Within r2SCAN, B4 Fe1 Sm1 in Pbam, no. 55 is found to have an interband part of Im ε(ω) at a photon energy of 0.5 eV of 22, an interband part of Im ε(ω) at a photon energy of 0.75 eV of 38, an interband part of Im ε(ω) at a photon energy of 1 eV of 28, an interband part of Im ε(ω) at a photon energy of 1.25 eV of 24, an interband part of Im ε(ω) at a photon energy of 1.5 eV of 20 and an interband part of Im ε(ω) at a photon energy of 2 eV of 16.

Within r²SCAN+U+rVV10, Cd2 Fe1 I6 in C2/m, no. 12 is found to have a net magnetization of 0.00 μ_B/atom.

As1 K2 Rb1 in Fm-3m, no. 225 was studied in r²SCAN+rVV10, where its VB1–VB2 splitting equals 0.00 eV.

Within r2SCAN, ordered Na2AgSb0.5P0.5 in Amm2, no. 38 is found to have a me* (DOS) of 0.50 m₀, an effective density of states at the conduction band edge at 300 K of 9e+18 cm⁻³, a CB1–CB2 separation of 0.06 eV, a hole eff. mass of 0.66 m₀, a density of states effective mass of holes of 0.72 m₀ and an effective density of states for holes at T = 300 K of 1.5e+19 cm⁻³.

Within r2SCAN, ZrGa3 in Pm-3m is found to have a cell volume per atom of 17.1 Å3/atom. In experiments on ZrGa3 (I4/mmm), the volume is 17.21 Å³/atom (diffraction).

B2 Co1 O16 S4 in P2_1/c, no. 14 was studied in r²SCAN+U, where its shortest S–O distance equals 1.42 Å, its shortest B–O distance equals 1.45 Å and its shortest Co–O distance equals 2.04 Å.

Br7 Fe1 Se1 in Pc, no. 7 was studied in r²SCAN+U+rVV10, where its ΔE to next VB (same spin) equals 0.00 eV.

Rb3PbSn2Cl9 in P-3m1 was studied in r²SCAN+rVV10, where its me* (DOS) equals 0.68 m₀, its effective density of states at the conduction band edge at 300 K equals 1.4e+19 cm⁻³, its CB1–CB2 separation equals 0.00 eV, its hole eff. mass equals 0.15 m₀, its density of states effective mass of holes equals 0.14 m₀ and its effective density of states for holes at T = 300 K equals 1.3e+18 cm⁻³.

Within r²SCAN+rVV10, Ca4 P2 Se1 in Fd-3m, no. 227 is found to have a principal EFG component Vzz at the Se site of 0.00 ×10²¹ V/m².

B1 Ca2 Pd6 in P4/mmm, no. 123 was studied in r2SCAN, where its ρλ product along the least favorable axis equals 28.3 ×10⁻¹⁶ Ω m².

Within r2SCAN, NbRuIrPt in Pmmm is found to have a cell volume per atom of 14.9 Å3/atom.

H4 O6 P2 Sr1 in P-1, no. 2 was studied in r²SCAN+rVV10, where its mean Bader atomic volume of strontium equals 16.6 Å3, its mean Bader atomic volume of hydrogen equals 5.7 Å3, its mean Bader atomic volume of phosphorus equals 3.7 Å3 and its mean Bader atomic volume of oxygen equals 16.6 Å3.

Sc4Ni2CuGa in R-3m was studied in r2SCAN, where its reflectance at a wavelength of 450 nm equals 46 %, its reflectance at a wavelength of 550 nm equals 37 %, its reflectance at a wavelength of 633 nm equals 33 % and its reflectance at a wavelength of 650 nm equals 34 %.

Within r2SCAN, Sc4SeS5 in C2/m is found to have a stiffness coefficient c46 of -7.5 GPa.

Within r2SCAN, Fe2 Ho1 Si2 in I4/mmm, no. 139 is found to have a Curie point with 4f moments omitted of 964 K, a mean-field transition temperature TMF without 4f moments of 1620 K, a Weiss temperature neglecting the 4f magnetic moments of 1620 K and an energy width of the spin-wave spectrum of 728 meV.

Within r2SCAN, Sc4CTe2Se in P2/m is found to have a reflectance at a wavelength of 450 nm of 32 %, a reflectance at a wavelength of 550 nm of 31 %, a reflectance at a wavelength of 633 nm of 29 % and a reflectance at a wavelength of 650 nm of 29 %.

Cl8 Fe2 K3 in P-1, no. 2 was studied in r²SCAN+U+rVV10, where its principal EFG component Vzz at the Fe site equals 10.2 ×10²¹ V/m² and its quadrupole asymmetry parameter for iron equals 0.11.

N3 Ru1 Sr1 in P2/m, no. 10 was studied in r2SCAN, where its stiffness coefficient c46 equals -5.7 GPa.

Cr1 Ga1 Ni1 O4 in Imma, no. 74 was studied in r²SCAN+U, where its net magnetization equals 0.00 μ_B/atom.

Within r²SCAN+rVV10, C11H18F3NO3 in P2_1/m, no. 11 is found to have a mh* (∥ b) of 3.3 m₀.

CdZn2Cl6 in C2/c was studied in r²SCAN+rVV10, where its shortest Zn–Cl distance equals 2.24 Å and its shortest Cd–Cl distance equals 2.55 Å.

Sc3AsOS in P21/m was studied in r2SCAN, where its O quadrupolar coupling constant CQ (absolute value) equals 0.320 MHz, its highest pure quadrupole resonance frequency of oxygen equals 0.094 MHz, its principal EFG component Vzz at the S site equals -0.86 ×10²¹ V/m², its quadrupole asymmetry parameter for sulfur equals 0.44, its S quadrupolar coupling constant CQ (absolute value) equals 1.45 MHz and its highest pure quadrupole resonance frequency of sulfur equals 0.747 MHz.

Within r2SCAN, Ir2 Sn1 Ti2 in P4/mbm, no. 127 is found to have a ΔHf of -0.76 eV atom⁻¹.

CoSO4 in I-4 was studied in r²SCAN+U shifted to the HSE06 gap, where its long-wavelength refractive index equals 1.56, its electronic dielectric constant equals 2.42, its index of refraction at 589 nm equals 1.57, its static electronic birefringence equals 0.006, its optical birefringence at 589 nm equals 0.006 and its Vd equals 55.